When chalcopyrite-type ZnSiP2 is calculated with DSH, the calculated band-gap energy is 1.96 eV. As measured, it has a band gap of 2.07 eV (experimental pseudodirect gap quoted from Landolt-Börnstein).
When the (0001) surface of Fr2ThI6 (P-3m1) (13.7 Å film) is calculated with HSE06, the calculated band-gap energy is 4.20 eV.
When the (001) surface of Rb2SrSnTe4 (I-42m) (19.9 Å film) is calculated with PBEsol, the calculated band-gap energy is 0.95 eV.
We ran HSE06 on ZrMgN2 (101) (I41/amd) (12.0 Å film) and found that its calculated band-gap energy is 2.25 eV.
When Ni2RhBa2 (11-20) (R-3m) (8.5 Å film) is calculated with v2-sregTM, the calculated band-gap energy is 0.00 eV.
When the (11-20) surface of Cd3ZnSTe3 (R3m) (6.6 Å film) is calculated with PBEsol, the calculated band-gap energy is 1.55 eV.
We ran HSE06 on MoNbTaP3 (010) (Amm2) (6.5 Å film) and found that its calculated band-gap energy is 0.00 eV.
When Ni2WNbGe2 (Pmn21) is calculated with LDA, the calculated band-gap energy is 0.00 eV.
We ran TPSS on PbIn2CaBr6 (R3) and found that its calculated band-gap energy is 3.13 eV.
We ran HSEsol on Zn4Ag (001) (C2/m) (11.6 Å film) and found that its calculated band-gap energy is 0.00 eV.
When a (010) thin film of BiNa2Fr (about 8 Å thick (on the ordered crystal's own axes), with K for the outermost Na) is calculated with HSE06, the calculated band-gap energy is 0.32 eV.
We ran SOGGA on BaSiGe (Amm2) and found that its calculated band-gap energy is 0.00 eV.
We ran HSE06 on Ca4Sr2Ba (11-20) (P3m1) (6.0 Å film) and found that its calculated band-gap energy is 0.00 eV.
We ran HSE06 on the (11-20) surface of In4PSb3 (R3m) (11.2 Å film) and found that its calculated band-gap energy is 1.11 eV.
We ran HSE06 on InRu4Sc2Hf (C2/m) and found that its calculated band-gap energy is 0.00 eV.
When AlGa3P2Sb2 (11-20) (P3m1) (10.2 Å film) is calculated with r2SCAN, the calculated band-gap energy is 1.12 eV.
When Ta2TiGe2 (100) (P4/mbm) (6.7 Å film) is calculated with r2SCAN, the calculated band-gap energy is 0.00 eV.
We ran HSE06 on a (001) thin film of TlCO2H (about 9 Å thick, with Se for the outermost O) and found that its calculated band-gap energy is 2.84 eV.
We ran HISS on the (001) surface of FeCo5Ga6 (Immm) (12.0 Å film) and found that its calculated band-gap energy is 0.00 eV.
We ran LDA on CdMgI4 (P2/m) and found that its calculated band-gap energy is 1.88 eV.
When KAs (P212121) is calculated with HSE06, the calculated band-gap energy is 1.32 eV.
When Cu4MgCaSr2P4 (C2/m) is calculated with r2SCAN, the calculated band-gap energy is 0.00 eV.
We ran PBEsol on YNiAl3 (Pnma) and found that its calculated band-gap energy is 0.00 eV.
We ran HSE06 on AlFe2 (0001) (P-3m1) (7.6 Å film) and found that its calculated band-gap energy is 0.00 eV.